formula & space group & system & method & average volume per atom [A^3/atom] & expt. \\
\hline
SrIr & R-3m & - & r²SCAN+rVV10 & 32.9 & - \\
Cr$_{x}$Mn$_{1-x}$Au$_{4}$ (x = 0.5) & I4/m & substitutionally disordered alloy & r²SCAN & 17.1 & - \\
Gd1.5La0.5CuO4 & I4/mmm & random alloy & r²SCAN & 13.2 & - \\
Al2Mo3O12 & Pbcn & - & r²SCAN & 15.2 & - \\
Ni$_{x}$Fe$_{1-x}$WO$_{4}$ (x = 0.25) & P2/c & substitutionally disordered alloy & r²SCAN+U & 11.1 & - \\
Pb$_{x}$Ca$_{1-x}$Te (x = 0.257) & Fm$\bar{3}$m & substitutionally disordered alloy & r²SCAN+rVV10 & 32.7 & - \\
chalcopyrite CaGeN$_{2}$ & - & - & r²SCAN & 13.1 & - \\
AgGa0.733In0.267O2 & R-3m & random alloy & r²SCAN & 12.7 & - \\
In$_{x}$Ga$_{1-x}$Se (x = 0.75) & P6$_{3}$/mmc & substitutionally disordered alloy & r²SCAN+rVV10 & 28.3 & - \\
Sr$_{2}$V$_{0.125}$Sn$_{0.875}$O$_{4}$ & I4/mmm & substitutionally disordered alloy & r²SCAN+U & 14.7 & - \\
monoclinic NbCuO$_{3}$ & P2$_{1}$/c & - & r²SCAN & 11.1 & NbCuO3 (C2/m): volume 13.54 Å³/atom (diffraction) \\
monoclinic C$_{4}$H$_{6}$CdN$_{8}$S$_{2}$ & P2$_{1}$/c & - & r²SCAN+rVV10 & 11.0 & volume 11.40 Å³/atom (295 K, diffraction) \\